Calculated properties

PBE gives TiSTe [P6$_3$mc] (remark: doubtful: it includes the strain energy of another functional's geometry) a formation enthalpy of -0.93 eV per atom.
LDA predicts that TiCoAgAl [P4mm] (remark: doubtful: it includes the strain energy of another functional's geometry) has a formation enthalpy of -0.32 eV per atom.
PET-MAD-S 1.6 (machine-learned potential) predicts that Sn$_2$GeSTe$_2$ [P3m1] has a formation enthalpy of -0.22 eV per atom.
RPBE predicts that Ba$_2$TiTaO$_6$ [P4/mmm] (remark: doubtful: it includes the strain energy of another functional's geometry) has a formation enthalpy of -2.78 eV per atom.
PBEsol predicts that Pd$_5$CoGe$_3$ [Amm2] has a formation enthalpy of -0.48 eV per atom.
PBE predicts that CsScOS [Pmm2] has a formation enthalpy of -1.99 eV per atom.
r2SCAN predicts that WMoS4 [P-6m2] (remark: doubtful: it includes the strain energy of another functional's geometry) has a formation enthalpy of -0.93 eV per atom.
rVV10 gives W$_3$MoS$_8$ [P$\bar{6}$m2] a formation enthalpy of -0.92 eV per atom.
LDA predicts that β-Si$_3$N$_4$ (remark: doubtful: it includes the strain energy of another functional's geometry) has a formation enthalpy of -1.48 eV per atom. When it is measured, the formation enthalpy is -828 kJ/mol (powder, 298.15 K, fluorine combustion calorimetry).
r²SCAN+rVV10 predicts that orthorhombic Cd$_2$SnO$_4$ (remark: doubtful: it includes the strain energy of another functional's geometry) has a formation enthalpy of -1.65 eV per atom.
PBE gives Ni$_4$AuCuSn$_2$ [Amm2] (remark: doubtful: it includes the strain energy of another functional's geometry) a formation enthalpy of -0.07 eV per atom.
LDA predicts that Zn$_4$SSe$_2$Te [Amm2] has a formation enthalpy of -0.61 eV per atom.
LDA gives Al3GaO6 [R3] (remark: doubtful: it includes the strain energy of another functional's geometry) a formation enthalpy of -3.08 eV per atom.
SevenNet-l3i5 (machine-learned potential) gives Au$_3$InBi [P2/m] a formation enthalpy of -0.09 eV per atom.
PBEsol gives B4 MgSe a formation enthalpy of -1.22 eV per atom. Measurements on MgSe (phase not stated) find a formation enthalpy of -65.2 kcal/mol (298 K).
LDA gives tetragonal AlGaIn2Mn2 [P4mm] (remark: not the ground state; doubtful: it includes the strain energy of another functional's geometry) a formation enthalpy of 0.09 eV per atom.
LDA predicts that BaCa$_2$As$_2$ [P$\bar{3}$m1] has a formation enthalpy of -1.21 eV per atom.
MACE-MPA-0 (machine-learned potential) predicts that Mn2PBr [P-6m2] (remark: doubtful: it includes the strain energy of another functional's geometry) has a formation enthalpy of 0.09 eV per atom.
PBEsol predicts that CdIn2GeO6 [R3] has a formation enthalpy of -1.58 eV per atom.
PBEsol predicts that PtNiAlAs [Pmn2$_1$] (remark: doubtful: it includes the strain energy of another functional's geometry) has a formation enthalpy of -0.49 eV per atom.
PET-MAD-S 1.6+D3(BJ) (machine-learned potential) gives Bi$_3$SbSe$_6$ [R3m] a formation enthalpy of -0.41 eV per atom.
rev-vdW-DF2 gives WMoSe$_2$Te$_2$ [Pm] a formation enthalpy of -0.30 eV per atom.
r2SCAN predicts that AgCuIn [I4mm] has a formation enthalpy of 0.03 eV per atom.
vdW-DF-cx gives InGaO$_2$ [Cmmm] a formation enthalpy of -1.33 eV per atom.
MS2 predicts that LaGeNO$_2$ [Pmma] (remark: doubtful: it includes the strain energy of another functional's geometry) has a formation enthalpy of -1.98 eV per atom.
revPBE+D3(BJ) gives PbSi2N4 [Cc] a formation enthalpy of -0.21 eV per atom.
r2SCAN predicts that Ba$_2$BiTaO$_6$ [Pmm2] has a formation enthalpy of -2.64 eV per atom.
MACE-MPA-0 (machine-learned potential) gives LuScAl2O6 [I-42m] a formation enthalpy of -3.33 eV per atom.
PET-OMat-S+D3(BJ) (machine-learned potential) gives In$_2$SeS [P$\bar{6}$m2] a formation enthalpy of -0.54 eV per atom.
WC gives rutile-type SiO$_2$ (remark: doubtful: it includes the strain energy of another functional's geometry) a formation enthalpy of -2.71 eV per atom. Measurements on it find a formation enthalpy of -874.4 kJ/mol (stishovite, 298 K).
PBEsol predicts that RuNiGeSi [Pmn2$_1$] has a formation enthalpy of -0.49 eV per atom.
PBE predicts that HoFe4In6 [I-42m] has a formation enthalpy of -0.02 eV per atom.